According to HISS, a (010)-oriented monoclinic Ca6SeTe5 surface (C2/m) (6.6 Å film) has a calculated band-gap energy of 1.9 eV. As measured, bulk CaRuO3 (Pnma) has a band gap of 0 eV (a metal, no gap). According to hybrid DFT (HSE06), a (11-20)-oriented rhombohedral calcium ruthenium trioxide surface (R-3c) (11.0 Å film) (remark: doubtful) has a calculated band-gap energy of 0.8 eV. According to HSE03, hexagonal NiSn3 (P6_3/m) has a calculated band-gap energy of 0.0 eV. At the DFT (PBEsol) level, tetragonal Pb3SnSe4 (P4/mmm) shows a calculated band-gap energy of 0.0 eV. At the HSE06+D3(BJ) level, In2Ga2SSe3 (Pm) shows a calculated band-gap energy of 1.4 eV. According to hybrid DFT (HSE06), a (110)-oriented tetragonal HfPdZn4 surface (P4/mmm) (10.6 Å film) has a calculated band-gap energy of 0.0 eV. At the DFT (PBEsol) level, the (010) surface of AgBi2S3F (P21/m) (3.9 Å film) shows a calculated band-gap energy of 1.6 eV. According to hybrid DFT (HSE06), AuAg2In2 (Fmm2) has a calculated band-gap energy of 0.0 eV. According to DFT (r2SCAN), the (001) surface of Ta2TiO6 (P42/mnm) (8.9 Å film) has a calculated band-gap energy of 0.8 eV. According to BEEF-vdW, the (110) surface of Ba2Mg3Pt2 (C2/m) (12.0 Å film) has a calculated band-gap energy of 0.0 eV. At the hybrid DFT (HSE06) level, a (110)-oriented monoclinic AuO surface (P2_1/c) (7.8 Å film) shows a calculated band-gap energy of 0.7 eV. At the DFT (r2SCAN) level, the (100) surface of Nb5Bi (Cmmm) (6.9 Å film) shows a calculated band-gap energy of 0.0 eV. According to GW (G0W0 from PBE), rhombohedral InGaAl2S6 (R3) has a calculated band-gap energy of 2.5 eV. According to r2SCAN+rVV10, HfTiTa2Se8 (P-1) has a calculated band-gap energy of 0.0 eV. According to HISS, trigonal SrYZn2Ga2 (P-3m1) has a calculated band-gap energy of 0.0 eV. At the DFT (PBEsol) level, tetragonal Pb3SnS2Se2 (P4/mmm) shows a calculated band-gap energy of 0.0 eV. According to hybrid DFT (HSE06), rhombohedral In4SbAs3Sn4S4 (R3m) has a calculated band-gap energy of 0.0 eV. According to DFT (r2SCAN), a (110)-oriented Heusler ScCu2Al surface (8.7 Å film) has a calculated band-gap energy of 0.0 eV. At the HSE12s level, a (10-10)-oriented hexagonal TiMoSi surface (P-62m) (5.9 Å film) shows a calculated band-gap energy of 0.0 eV. According to HISS, a (110)-oriented cubic TiVMoCo surface (F-43m) (8.4 Å film) has a calculated band-gap energy of 0.0 eV. According to DFT (r2SCAN), a (100)-oriented tetragonal PtCu2Al surface (I-4m2) (3.7 Å film) has a calculated band-gap energy of 0.0 eV. In the lab, CdTe (F-43m) shows a band gap of 1.45 eV (298 K). According to DFT (r2SCAN), tetragonal cadmium(II) telluride (P4_2/mnm) has a calculated band-gap energy of 1.3 eV. According to DFT (r2SCAN), the (11-20) surface of CsY2TlSe4 (P-6m2) (10.3 Å film) has a calculated band-gap energy of 2.1 eV. According to hybrid DFT (HSE06), a (100)-oriented tetragonal Ba2TeH2 surface (I4/mmm) (13.0 Å film) has a calculated band-gap energy of 1.0 eV.